When the hafnium tin sulfide HfSnS$_{4}$ [I$\bar{4}$] is calculated with PET-OMAD-S (machine-learned potential), the volume is 28.0 Å³/atom.
We ran DFT-LDA on Heusler ScCu$_{2}$Ga and found that its volume is 13.7 Å³/atom. In the lab, it shows a volume of 14.59 Å³/atom (diffraction).
When antifluorite Na2S [Fm-3m] (at 8 GPa) is calculated with DFT (PBEsol), the volume is 19.1 Å³/atom. In experiments on Na2S (Fm-3m) at ambient pressure, the volume is 23.39 Å³/atom (diffraction).
When LuNbO$_{4}$ (lutetium niobate) [I4$_{1}$/amd] is calculated with PET-OMAD-S (machine-learned potential), the volume is 14.1 Å³/atom.